Calculated properties

Q: What does LDA give for CsCl-type LuPd (Pm-3m)?
A: The magnetic moment per atom is 0.0 Bohr magnetons per atom.

Q: What does vdW-DF2 give for spinel cadmium chromite (remark: in its own antiferromagnetic order)?
A: The magnetic moment per atom is 0.0 Bohr magnetons per atom.

Q: What does LDA give for L21 Ni2TiSn?
A: The magnetic moment per atom is 0.0 Bohr magnetons per atom.

Q: What does optB88-vdW give for hcp holmium (remark: 4f moments left out)?
A: The magnetic moment per atom is 0.0 Bohr magnetons per atom.
Measurements on it find a saturation moment per atom of 10.34 μB (magnetization).

Q: What does HSE06+D3 give for CdI2-type cobalt(II) bromide (remark: D3 may have made this false; in its own antiferromagnetic order)?
A: The magnetic moment per atom is 0.0 Bohr magnetons per atom.

Task: estimate the optB88-vdW result for LaTi2Al20 (Fd-3m).
Answer: magnetic moment per atom 0.0 Bohr magnetons per atom

Q: What does rVV10 give for Ti2AlC MAX phase (P63/mmc)?
A: The magnetic moment per atom is 0.0 Bohr magnetons per atom.

Q: What does r²SCAN+U give for cobalt ferrite (Imma)?
A: The magnetic moment per atom is 0.4 Bohr magnetons per atom.
Experiment gives CoFe2O4 (inverse spinel, Fd-3m) a saturation moment per atom of 0.529 μB (extrapolated to 0 K).

Task: estimate the PBE0 result for nickel oxide (Fm-3m) (remark: in its own antiferromagnetic order).
Answer: magnetic moment per atom 0.0 Bohr magnetons per atom

Task: estimate the r²SCAN+D3 result for YIG garnet.
Answer: magnetic moment per atom 0.2 Bohr magnetons per atom
Experimentally, it has a saturation moment per atom of 0.251 μB (garnet, 0 K).

Task: estimate the revPBE+D3 result for TlAgSe2 (P-31m) (remark: D3 may have made this false).
Answer: magnetic moment per atom 0.0 Bohr magnetons per atom

Q: What does BEEF-vdW give for CdCl2-type nickel iodide (remark: in its own antiferromagnetic order)?
A: The magnetic moment per atom is 0.0 Bohr magnetons per atom.

Task: estimate the HSE06+D3 result for GdCd4O(BO3)3 (Cm) (remark: in its own antiferromagnetic order).
Answer: magnetic moment per atom 0.0 Bohr magnetons per atom

Q: What does r²SCAN0 give for Er211 (Pnma) (remark: in its own antiferromagnetic order; 4f moments left out)?
A: The magnetic moment per atom is 0.0 Bohr magnetons per atom.

Task: estimate the PBE+D3 result for La5Si3 (I4/mcm).
Answer: magnetic moment per atom 0.0 Bohr magnetons per atom

Task: estimate the LDA result for C15 LuRh2.
Answer: magnetic moment per atom 0.0 Bohr magnetons per atom

Task: estimate the RPBE result for C15 LuFe2.
Answer: magnetic moment per atom 1.1 Bohr magnetons per atom
As measured, it has a saturation moment per atom of 0.99 μB (C15).

Task: estimate the LDA result for thorium sesquisulfide (Pnma).
Answer: magnetic moment per atom 0.0 Bohr magnetons per atom

Task: estimate the vdW-DF2 result for ScMn2 Laves phase (remark: in its own antiferromagnetic order).
Answer: magnetic moment per atom 0.0 Bohr magnetons per atom

Q: What does vdW-DF-cx give for GdPt (Pnma)?
A: The magnetic moment per atom is 3.6 Bohr magnetons per atom.
Experimentally, it has a saturation moment per atom of 3.35 μB (polycrystal, 4.2 K, spontaneous magnetization).

Q: What does BLYP give for Ce15B8N25 (R-3c)?
A: The magnetic moment per atom is 0.2 Bohr magnetons per atom.

Q: What does LAK give for stannite-type copper cobalt tin sulfide (remark: in its own antiferromagnetic order)?
A: The magnetic moment per atom is 0.0 Bohr magnetons per atom.

Q: What does LAK give for Ca3Cr2Si3O12 (Ia-3d) (remark: in its own antiferromagnetic order)?
A: The magnetic moment per atom is 0.0 Bohr magnetons per atom.

Q: What does PBE0 give for full-Heusler Co2VGa?
A: The magnetic moment per atom is 0.5 Bohr magnetons per atom.
As measured, Co2VGa (Fm-3m) has a saturation moment per atom of 0.487 μB (at 4.2 or 5 K).